Calculated properties

We ran r2SCAN on MoGaGe (P3212) and found that its incompressibility is 175 GPa.
When LuOF (lutetium oxyfluoride) (P4/nmm) is calculated with r2SCAN, the incompressibility is 149 GPa.
We ran r2SCAN on Hf6O11(CO3) (P-1) and found that its incompressibility is 117 GPa.
We ran r2SCAN on ZnMnSnO4 (P4122) and found that its incompressibility is 155 GPa.
When PbO (Ibam) is calculated with r2SCAN+rVV10, the incompressibility is 28 GPa. Measurements on PbO (massicot, Pbcm) find a bulk modulus of 22.7 GPa (single crystal, isothermal, single-crystal XRD compression).
We ran r2SCAN+rVV10 on Y2O2(CN2) (P-3m1) and found that its incompressibility is 133 GPa.
We ran r2SCAN+rVV10 on ThTeSe (Pnma) and found that its incompressibility is 83 GPa.
We ran r2SCAN on BaSr2Sc6Zr6Sb6S3 (Pmmn) and found that its incompressibility is 75 GPa.
When TiNi2Pd (P4/mmm) is calculated with r2SCAN, the incompressibility is 207 GPa.
When WRe2N (P-6m2) is calculated with r2SCAN, the incompressibility is 387 GPa.
When Ba2InSb2F (P42/mcm) is calculated with r2SCAN+rVV10, the incompressibility is 38 GPa.
When Th4PdAu (I422) is calculated with r2SCAN, the incompressibility is 86 GPa.
We ran r2SCAN+rVV10 on CdAl3PbAs5 (P1) and found that its incompressibility is 66 GPa.
When Lu6Os7Ga16 (Fm-3m) is calculated with r2SCAN, the incompressibility is 144 GPa.
We ran r2SCAN+U on Ba6La3Cu6Ta3O25 (Cmmm) and found that its incompressibility is 147 GPa.
When Ga16Al15Si2As31 (P1) is calculated with r2SCAN, the incompressibility is 74 GPa.
We ran r2SCAN on MgGeP2 (magnesium germanium phosphide) (Pca21) and found that its incompressibility is 71 GPa.
When K2S (Fm-3m) is calculated with r2SCAN+rVV10, the incompressibility is 21 GPa.
When CdGe(SO4)2 (C2/m) is calculated with r2SCAN, the incompressibility is 54 GPa.
When Zn3Ga6SnGe2As3P9 (Cm) is calculated with PBEsol, the incompressibility is 78 GPa.
We ran r2SCAN+rVV10 on PbBi2Te7 (P-3m1) and found that its incompressibility is 30 GPa.
When KGa2Mo6N9 (P-6c2) is calculated with r2SCAN, the incompressibility is 172 GPa.
We ran r2SCAN+rVV10 on K2VSbSe2S3 (Pnma) and found that its incompressibility is 16 GPa.
When Y2ZnGa2O7 (Pnnm) is calculated with r2SCAN, the incompressibility is 166 GPa.
When SiC3 (I-42d) is calculated with r2SCAN, the incompressibility is 300 GPa.
We ran r2SCAN on Sc2MgN (R-3m) and found that its incompressibility is 82 GPa.
We ran r2SCAN+rVV10 on SrPtSi (P213) and found that its incompressibility is 90 GPa.
When Ag2HgGeTeS3 (Cm) is calculated with r2SCAN+rVV10, the incompressibility is 49 GPa.
We ran r2SCAN on Ba2LaSc2O6 (I4/mmm) and found that its incompressibility is 119 GPa.
When w-BN (P63mc) is calculated with r2SCAN, the incompressibility is 392 GPa. As measured, BN (P63mc) has a bulk modulus of 375 GPa (synchrotron powder diffraction in a diamond anvil cell to 66 GPa).
When Ag2In6Ga2As7Te3 (C2) is calculated with r2SCAN, the incompressibility is 54 GPa.
We ran r2SCAN on Ti8Mo3N12 (C2/m) and found that its incompressibility is 276 GPa.